CoSb3 (Im-3): calculated and measured properties

### Grüneisen parameter at 300 K
| source | value | notes |
|---|---|---|
| r2SCAN meta-GGA | 1.38 | calculated |
| experiment | 1.3 | powder, 300 K, 3αBVm/CV from X-ray expansion |

### Shear modulus
| source | value | notes |
|---|---|---|
| PBE0 | 70.7 GPa | calculated |
| HSE06 hybrid DFT | 69.6 GPa | calculated |
| DFT (PBEsol) | 63.39 GPa | calculated |
| RPBE | 55.2 GPa | calculated |
| r²SCAN+D4 | 67.4 GPa | calculated |
| rev-vdW-DF2 | 59.1 GPa | calculated |
| r2SCAN meta-GGA | 65.9 GPa | calculated |
| PBE+U | 57.1 GPa | calculated |
| DFT-LDA | 66.5 GPa | calculated |
| B3LYP | 61.7 GPa | calculated |
| DFT (PBE) | 57.9 GPa | calculated |
| AM05 | 63.6 GPa | calculated |
| revPBE | 55.9 GPa | calculated |
| r²SCANh | 70 GPa | calculated |
| experiment | 61 GPa | skutterudite, 298 K, 99% dense |
| experiment | 57 GPa | skutterudite, 298 K, 95% dense |
| experiment | 60 GPa | skutterudite, 298 K, 99% dense |

### Transverse speed of sound
| source | value | notes |
|---|---|---|
| r2SCAN meta-GGA | 2.95 km/s | calculated |
| DFT (PBE) | 2.789 km/s | calculated |
| PBE+D3 | 2.84 km/s | calculated |
| optB88-vdW | 2.77 km/s | calculated |
| RPBE | 2.75 km/s | calculated |
| r²SCAN+D3 | 2.97 km/s | calculated |
| MS2 | 2.9 km/s | calculated |
| DFT (PBEsol) | 2.857 km/s | calculated |
| BLYP | 2.68 km/s | calculated |
| AM05 | 2.86 km/s | calculated |
| rev-vdW-DF2 | 2.8 km/s | calculated |
| vdW-DF3-opt2 | 2.81 km/s | calculated |
| SevenNet-0 (machine-learned potential) | 1.627 km/s | calculated |
| DFT-LDA | 2.89 km/s | calculated |
| experiment | 2.83 km/s | skutterudite, 298 K, 99% dense |